Computed values

Li₄GeCO₆ [C2, no. 5], at 16 GPa / HSE06@PBE / calculated E_g^dir: 6.885 eV
AgBr, free-standing 2D crystal / DFT-HSE06 / calculated E_g^dir: 2.953 eV
TiP₂S₆ [Fdd2, no. 43] / DFT-HSE06 / calculated E_g^dir: 2.458 eV
ordered Al₀.₅Ga₁.₅O₃ [R3, no. 146], (0001) in-plane biaxial strain of +3% / HSE06@PBE / calculated E_g^dir: 4.027 eV [lab value: Al0.5Ga1.5O3 (alloy, monoclinic beta, C2/m): band gap = 5.15 eV (film, XPS energy loss onset)]
MgHgI4 [P-4m2] / GW (G₀W₀@LDA) / calculated E_g^dir: 2.895 eV
ScGaN2 [R-3m], on the lattice of ScInN2 / r²SCANh / calculated E_g^dir: 2.646 eV
Ba2ScTaO6 [Pmm2], -3% uniaxial strain along [100] / DFT-PBEsol / calculated E_g^dir: 1.589 eV [lab value: unstrained Ba2ScTaO6 (Fm-3m): band gap = 4.66 eV (powder, diffuse reflectance)]
ordered CdS₀.₅Te₀.₅ [P3m1, no. 156], +4.5% equibiaxial strain in (0001), other strain components zero / WC (remark: doubtful: the gap is so narrow that the bands may be crossed or inverted) / calculated E_g^dir: 0.038 eV